{"formula": "Sc5Co2AgIn2", "sg": "P4/mbm", "xc": "r2SCAN", "remark": "metallic, and in good metals electrons carry most of the heat", "K/μ": 2.48, "longitudinal sound velocity [km s⁻¹]": 4.69, "shear sound velocity [km s⁻¹]": 2.40, "mean acoustic wave velocity [km s⁻¹]": 2.69, "θ_D [K]": 297, "minimum phonon thermal conductivity [W/(m K)]": 0.73}
{"formula": "triclinic In2 S5 Te1", "sg": "#1", "xc": "r2SCAN+rVV10", "m_h* (46° from c*) [m₀]": 1.7, "m_h* (45° from c*) [m₀]": 3.4, "hole effective mass at 35° from the normal to the ac plane [m₀]": 7.0}
{"formula": "rhombohedral Ce1 Cs2 Fe2 O6", "sg": "#166", "xc": "r2SCAN+U", "heat of formation [eV atom⁻¹]": -2.1}
{"formula": "RbHIBr", "sg": "Pm", "xc": "r2SCAN+rVV10", "mean Bader basin volume V_Bader of Rb [Å³]": 29.5, "mean Bader basin volume V_Bader of H [Å³]": 4.7, "mean Bader basin volume V_Bader of I [Å³]": 55.2, "mean Bader basin volume V_Bader of Br [Å³]": 42.1}
{"formula": "Mg2NiPdGe2", "sg": "Ibam", "xc": "r2SCAN", "real permittivity ε′ at 633 nm": -3.1, "imaginary dielectric function ε_2(633 nm)": 11}
{"formula": "orthorhombic Co4 Ga9 Ti11", "sg": "#65", "xc": "r2SCAN", "density of states at the Fermi energy [per eV per atom]": 0.45}
{"formula": "orthorhombic C4 Os1 Sc3", "sg": "#71", "xc": "r2SCAN", "mean Bader charge on scandium atoms [e]": 1.68, "mean Bader charge on osmium atoms [e]": -0.15, "mean Bader charge on carbon atoms [e]": -1.22}
{"formula": "rhombohedral Au1 Ca1 Sb1", "sg": "#160", "xc": "r2SCAN+rVV10", "V/N [Å³/atom]": 26, "observed": "Au1 Ca1 Sb1 (P63/mmc): volume 23.85 Å³/atom (diffraction)"}
{"formula": "orthorhombic Mo3 W1", "sg": "#65", "xc": "r2SCAN", "mean imaginary dielectric constant ε₂ due to interband transitions at wavelengths of 800 to 2500 nm": 19}
{"formula": "monoclinic N6 Na3 Np2 U1", "sg": "#12", "xc": "r2SCAN", "heat of formation [eV atom⁻¹]": -1.2}
{"formula": "tetragonal Ga1 Ir1 Mn1 Ni1", "sg": "#119", "xc": "r2SCAN", "V/N [Å³/atom]": 13}
{"formula": "trigonal B2 Ga2 Nb3 Ta1", "sg": "#156", "xc": "r2SCAN", "mean imaginary dielectric constant ε₂ due to interband transitions at wavelengths of 800 to 2500 nm": 27}